Crystal; Space group; Case; Theory; Remark; Top optical phonon [cm-1]; lab value
LiBiS2; R-3m; -; DFT (PBEsol); without LO-TO splitting; 572; -
B1 La1 Pt1 Rh2; No. 123; in the YRh₂PtB lattice; DFT (r2SCAN); without LO-TO splitting; 592; -
PdGa; P213; -; PET-OMAD-S (machine-learned potential); without LO-TO splitting; 229; -
Co2 Ge2 Sr1; No. 139; -; hybrid DFT (HSE06); without LO-TO splitting; 307; -
Bi1 I2 P1 Te2; No. 6; -; r2SCAN+D3(BJ); without LO-TO splitting; 288; -
SnCdSeTe; P63mc; -; r2SCAN+rVV10; without LO-TO splitting; 196; -
Na1 Rh1 S2; No. 166; -; DFT (r2SCAN); without LO-TO splitting; 327; -
Mo1 S3; No. 74; -; HISS; without LO-TO splitting; 473; -
Al5 Sb3 Se3; No. 25; -; PET-MAD-S 1.6 (machine-learned potential); without LO-TO splitting; 405; -
Ag1 Cs3 K2 Sb2; No. 166; -1.5% equibiaxial strain in (0001); PET-OMAD-S (machine-learned potential); without LO-TO splitting; 175; -
Cu1 Ta2; No. 139; -; HSE12s; without LO-TO splitting; 199; -
As2 Au1 Ge1; No. 12; +0.75% equibiaxial strain in (010); PET-OMat-S (machine-learned potential); without LO-TO splitting; 231; -
TiO₂(B); -; -; DFT (r2SCAN); without LO-TO splitting; 851; TiO2 (C2/m): highest zone-centre phonon 857 cm⁻¹ (nanostructure, Raman spectroscopy)
ordered Ge₀.₅Si₀.₅O₂; No. 13; -; DFT (r2SCAN); without LO-TO splitting; 879; -
O2 Sn1; No. 12; -; DFT (PBEsol); without LO-TO splitting; 724; O2 Sn1 (rutile, P42/mnm): highest zone-centre phonon 776 cm⁻¹ (B2g Raman)
ordered GaP₀.₇₅As₀.₂₅; No. 156; -; DFT (PBEsol); without LO-TO splitting; 374; -
ordered Hg₀.₈Cd₀.₂S; No. 119; -; DFT (PBEsol); without LO-TO splitting; 273; -
Ba1 Ca2 O2 Sr1 Te2; No. 156; +2.4% equibiaxial strain in (0001); DFT (PBEsol); without LO-TO splitting; 546; -
As2 In5 N2 Sb1; No. 160; -; DFT (PBEsol); without LO-TO splitting; 503; -
Ag1 Ba1 Mg1; No. 129; -; WC; without LO-TO splitting; 230; -
Fe1 Mo1 V2; No. 225; -; hybrid DFT (HSE06); without LO-TO splitting; 288; -
Mn1 Nb5; No. 65; -; PET-OMat-S (machine-learned potential); without LO-TO splitting; 245; -
Hg4 Mg2 Se5 Te1; No. 156; -; DFT (PBEsol); without LO-TO splitting; 277; -
Lu2 O2 Te1; No. 164; in the Lu₂O₂Se lattice; DFT (r2SCAN); without LO-TO splitting; 530; -